[PBE+D3(BJ)] SnSiO4 (No. 22), -1% (001) biaxial strain (remark: doubtful): hole eff. mass (directional harmonic avg.) = 2.093 m₀
[PBEsol] Al2AsSb (No. 160): ΔHf = -0.24 eV/atom
[r2SCAN] InGa5As6 (No. 156): elastic constant C33 = 157.6 GPa, elastic constant C44 = 34.55 GPa, νH = 0.243, empirically predicted hardness HV = 6.422 GPa, polycrystalline P-wave velocity = 4.847 km s⁻¹, transverse wave speed cT in a polycrystalline solid = 2.823 km s⁻¹
[PBE+D3(BJ)] In3GaSe4 (No. 156), +1% (10-10) biaxial strain: energy difference ΔE with respect to the unstrained lattice = 0.929 meV atom⁻¹, average in-plane normal stress (+ tensile, − compressive) = 0.524 GPa
[PBEsol] GeSi3O8 (No. 65), +1% (001) biaxial strain: energy difference ΔE with respect to the unstrained lattice = 2.163 meV atom⁻¹, average in-plane normal stress (+ tensile, − compressive) = 4.564 GPa
[PBEsol] RuIr (No. 123), keeping the NbIr lattice: average DOS within approximately ±0.2 eV of the Fermi level = 1.144 states/eV per atom, mean Fermi velocity ⟨vF⟩ = 5.748 10⁵ m/s, intraband plasma frequency ωp (isotropic average) = 8.899 eV, ωp (basal plane) = 9.046 eV, Drude plasma frequency for light polarized along c = 8.597 eV, direction-averaged resistivity scaling figure of merit (ρ0λ) = 4.176 10⁻¹⁶ Ω m²
[PBEsol] Ge2WCrTe6, isolated sheet, in-plane strain: +4.8%, biaxial: average nearest-neighbor distance = 2.629 Å, thickness between the outermost atoms = 3.243 Å, smallest first-neighbour distance of tungsten = 2.785 Å, distance from tungsten to the furthest atom in its first coordination sphere = 2.785 Å
[HSE06] HfTiS4 (P-4m2): theoretical bandgap energy = 1.08 eV
[PET-OMat-S (machine-learned potential)] ZrTa3Si4 (No. 25) (remark: without LO-TO splitting): ω_max(Γ) = 393 cm-1
[LDA] Cd5HgSe6 (No. 164), under an applied pressure of 1 GPa: mean atomic volume = 21.7 Å³ per atom
[PBE] cubic perovskite CdTiO3 (Pm-3m): mean atomic volume = 11.7 Å³ per atom [lab value: volume 10.55 Å³/atom (diffraction)]
[PBE] YGaAlN3 (No. 8), Cm ordering, 57% unlike pairs: mean atomic volume = 13.1 Å³ per atom
[revPBE] TaNb3 (No. 223): ΔHf = 0.05 eV/atom
[LDA] Na2HgO2 (I4/mmm), +0.8% biaxial strain in the (001) plane: effective mass of electrons = 0.60 m₀
[PBE] Ba2ZnB6O12 (No. 148): ρ_calc = 3.921 g cm⁻³, average nearest-neighbor distance = 1.533 Å, lattice parameter a = 7.154 Å, lattice parameter c = 17.11 Å, mean distance d_avg of the 6 nearest atoms from the Zn site = 2.183 Å
[r2SCAN] MnGaSe2I (No. 10): lattice parameter a = 4.633 Å, b-axis length = 3.731 Å, lattice parameter c = 8.036 Å, ρ_calc = 4.981 g cm⁻³, average nearest-neighbor distance = 2.610 Å, conventional-cell β = 100.5 °
[GFN1-xTB (tight binding)] TiO2(B) (C2/m), +0.75% uniaxial strain along [010]: energy difference ΔE with respect to the unstrained lattice = 0.297 meV atom⁻¹, uniaxial stress σ (positive in tension) = 1.230 GPa
[PBEsol] Pb3HfNb2O9 (No. 65), -0.5% (001) biaxial strain: average DOS within approximately ±0.4 eV of the Fermi level = 0.312 states/eV per atom, energy difference ΔE with respect to the unstrained lattice = 0.898 meV atom⁻¹, average in-plane normal stress (+ tensile, − compressive) = -1.986 GPa
[LDA] ScTlMo2O8 (No. 164), uniaxial strain ε = -1.2% along [0001] (remark: doubtful): effective mass of electrons = 1.28 m₀
[PBEsol] TiSn3S6Se2 (No. 8), under biaxial strain of +2.4% in the (001) plane, other dimensions fixed: energy difference ΔE with respect to the unstrained lattice = 6.986 meV atom⁻¹, average in-plane normal stress (+ tensile, − compressive) = 2.017 GPa
[r2SCAN] iron(II) sulfide (FeS), isolated sheet, uniaxially strained in-plane by -0.75%, normal to a shortest lattice vector: work function φ = 4.90 eV
[rSCAN] ZnHgSeTe (R3m): mean atomic volume = 29.0 Å³ per atom
[SevenNet-l3i5 (machine-learned potential)] RuGa (No. 221), keeping the RuSi lattice: polycrystalline P-wave velocity = 5.713 km s⁻¹, transverse wave speed cT in a polycrystalline solid = 2.500 km s⁻¹, Debye temperature from elastic wave velocities = 360.2 K
[r2SCAN+SOC] ThOs2B2 (No. 70), +1% (010) biaxial strain: theoretical bandgap energy = 0.00 eV